Calculated properties

formula & space group & system & theory & remark & result & lab value \\
\hline
Ag₃Al₅ & Cm, no. 8 & +2% biaxial strain in the (001) plane & PET-MAD-S 1.6 (machine-learned potential) & - & cell volume per atom 16.7 Å³/atom & - \\
Ga₂O₂Ti₅Zr & Amm2, no. 38 & - & HISS & - & cell volume per atom 13.7 Å³/atom & - \\
TiMoTaC3 & P3m1 & -3% uniaxial strain along [0001], other dimensions held & rSCAN & - & computed band gap 0.00 eV & - \\
FeNi₃ & I4/mmm, no. 139 & on the lattice of FePd3 & mBEEF & - & density of states within about 0.2 eV of the Fermi energy 0.782 states/eV per atom; ⟨v_F⟩ 3.190 10⁵ m/s; spin polarisation near the Fermi level -60.04 %; highest spin moment of any atom 3.368 μB & unstrained FeNi3 (Cu3Au type, Pm-3m): ordered moment 2.97 μB (for Fe, ordered, neutron diffraction) \\
MnIrCoSn & F-43m & -1% uniaxial strain along [110] & r2SCAN & - & density of states within about 0.2 eV of the Fermi energy 0.271 states/eV per atom; ⟨v_F⟩ 6.511 10⁵ m/s; spin polarisation near the Fermi level 59.87 %; highest spin moment of any atom 3.647 μB & - \\
AgC₂Li & P-6m2, no. 187 & +1.5% biaxial strain in the (0001) plane & HSE06 & - & cell parameter a 3.887 Å; c-axis length 5.330 Å; crystallographic density D_x 3.306 g/cm^3; avg. NN distance r_NN 1.712 Å; shortest bond length from Ag to its first coordination sphere 2.046 Å; maximum distance from Ag to its first-shell neighbors 2.046 Å & - \\
CaSi₄U & C2/c, no. 15 & - & PBEsol & - & net magnetic moment μ 0.39 μ_B/atom & - \\
carbon disulphide & P4₂/mnm, no. 136 & at 2 GPa & r2SCAN+rVV10 & without LO-TO splitting & highest optical phonon frequency at Γ 1538 cm⁻¹ & CS2 (Cmce) at ambient pressure: highest zone-centre phonon 1530 cm⁻¹ (ATR infrared) \\
Co₄CuNi₂Pt & P4mm, no. 99 & - & vdW-DF-cx & - & density of states within about 0.2 eV of the Fermi energy 1.242 states/eV per atom; spin polarisation near the Fermi level -72.12 %; highest spin moment of any atom 1.704 μB & - \\
carbon dioxide phase I & - & at 4 GPa & SevenNet-l3i5+D3(BJ) (machine-learned potential) & - & cell volume per atom 10.3 Å³/atom & CO2 (Pa-3) at ambient pressure: volume 14.82 Å³/atom (150 K, diffraction) \\
Au₆InSb & Pmm2, no. 25 & +3% uniaxial strain along [100] & PET-MAD-S 1.6 (machine-learned potential) & doubtful: it relaxed to a cell whose proportions differ from the given one's by over 8% & E_strain 1.392 meV per atom; uniaxial stress (+ tensile, − compressive) 0.651 GPa & - \\
Nb₂Ru & I4/mcm, no. 140 & - & PBEsol & without LO-TO splitting & highest optical phonon frequency at Γ 273 cm⁻¹ & - \\
C₆H₂₂Br₄N₂Sn & P-1, no. 2 & at 1 GPa & LDA & - & reciprocal of the direction-averaged inverse hole effective mass 2.329 m₀ & - \\
Au₈Cd₃ & C2/m, no. 12 & - & r2SCAN & - & cell volume per atom 18.1 Å³/atom & - \\
AgIn₂LiTe₄ & Aem2, no. 39 & - & PBEsol & - & computed band gap 0.00 eV & - \\
NiPdPt₁₀ & Cm, no. 8 & - & PBEsol & - & density of states within about 0.4 eV of the Fermi energy 1.618 states/eV per atom; spin polarisation near the Fermi level -13.42 %; highest spin moment of any atom 0.851 μB & - \\